Crystal	Symmetry	Case	measured	Functional	Remark	Result
Na$_{2}$SiTe$_{4}$Zn	I$\bar{4}$, #82	at 2 gigapascals	-	HSE06	doubtful: it relaxed to a cell whose proportions differ from the given one's by over 8%	calculated smallest direct gap 2.572 eV; hole mass (harmonic mean over directions) 0.408 m_e
Lu$_{3}$NbO$_{7}$	Pnma, #62	constrained to the La$_{3}$NbO$_{7}$ lattice	unstrained Lu3NbO7 (alloy, Fm-3m): band gap = 3.8 eV (absorption edge in optical transmission)	DD-r2SCANH	-	calculated smallest direct gap 5.138 eV
Br$_{4}$Rb$_{2}$S	I4/mmm, #139	sheared by +3% between the [100] and [001] axes	-	evGW@r2SCAN	-	calculated smallest direct gap 5.185 eV
ordered Mg$_{0.5}$Zn$_{0.5}$O	Pna2$_{1}$, #33	-	Mg0.5Zn0.5O (alloy, P63mc): band gap = 4.5 eV (film)	r2SCAN	-	calculated smallest direct gap 2.714 eV
Sn2SiGe2	R3m	-	-	HSE06	doubtful	calculated smallest direct gap 0.387 eV
monoclinic cadmium metasilicate	-	+1% strain applied along the [010] axis	unstrained CdSiO3 (P21/c): band gap = 5.1 eV (powder, 10 K, synchrotron UV-VUV luminescence excitation edge)	HSE06	-	calculated smallest direct gap 4.462 eV
CsLiOsO4	I-4	-	-	HSE06	-	calculated smallest direct gap 2.279 eV; hole mass (harmonic mean over directions) 6.856 m_e
10H-SiC	P3m1	-	SiC (cubic, F-43m): smallest direct gap = 6.0 eV (300 K)	PBEsol	-	calculated smallest direct gap 3.003 eV
9R-barium metasilicate	-	+1.5% equibiaxial strain in (0001), other strain components zero	-	HSE06	-	calculated smallest direct gap 5.248 eV; hole mass (harmonic mean over directions) 1.804 m_e; mean in-plane stress, positive in tension 5.131 GPa
C6H8FNS2	P41	-	-	HSE06+D3	-	calculated smallest direct gap 4.898 eV
CsNbO$_{4}$Rb$_{2}$	I$\bar{4}$2m, #121	-	-	HSE06	-	calculated smallest direct gap 4.861 eV
Ag$_{6}$O$_{6}$Se	R$\bar{3}$, #148	+2% equibiaxial strain in (11$\bar{2}$0), other strain components zero	-	HSE06	-	calculated smallest direct gap 1.364 eV; energy relative to the unstrained cell 3.511 meV/atom; mean in-plane stress, positive in tension 2.265 GPa
ε-indium monoselenide	-	ε = +3.6% along [11$\bar{2}$0], all other strain components zero	unstrained InSe (P-6m2): band gap = 1.31 eV (4 K, near-band-edge photoluminescence peak)	HSE12s	-	calculated smallest direct gap 0.969 eV
cubic BaTiO3	Pm-3m	-	band gap = 3.41 eV (thermal gap from high-temperature equilibrium conductivity (above 600 C), conductivity minimum vs PO2)	QSGW	-	calculated smallest direct gap 4.080 eV
AsBrH$_{4}$	P4/nmm, #129	-	-	rev-vdW-DF2	-	calculated smallest direct gap 3.651 eV
Ruddlesden–Popper Li$_{2}$Nb$_{2}$O$_{7}$Sr	I4/mmm, #139	(001) biaxial strain, ε = +0.5%	-	GW (G0W0 from PBE)	-	calculated smallest direct gap 3.454 eV
GaNbO4	P2/c	-	-	LDA	-	calculated smallest direct gap 3.144 eV
Ba2MgUO6	Fm-3m	+2% biaxial strain in the (111) plane	-	r2SCANh	-	calculated smallest direct gap 3.303 eV
Ca3GeO5	P-43m	-1.5% biaxial strain in the (001) plane, other dimensions held	-	HSE06	-	calculated smallest direct gap 4.258 eV; energy relative to the unstrained cell 5.131 meV/atom; mean in-plane stress, positive in tension -3.516 GPa
O$_{5}$Sc$_{2}$Sr$_{2}$	P4/mmm, #123	-1% strain applied along the [100] axis	-	vdW-DF2	-	calculated smallest direct gap 2.021 eV
BeSeTeZn	Pmm2, #25	(010) biaxial strain, ε = -3%	-	GW (G0W0 from HSE06)	-	calculated smallest direct gap 2.342 eV
trirutile-type lithium hexafluorotitanate	-	(100) biaxial strain, ε = +1.6%	-	HSE12	-	calculated smallest direct gap 7.343 eV
CH7P7Se4	Pc	-	-	HSE06+D3(BJ)	-	calculated smallest direct gap 1.681 eV; hole mass (harmonic mean over directions) 1.504 m_e
C5H9Cl4Hg2NO2	P1	-	-	HSE06+D3	-	calculated smallest direct gap 4.661 eV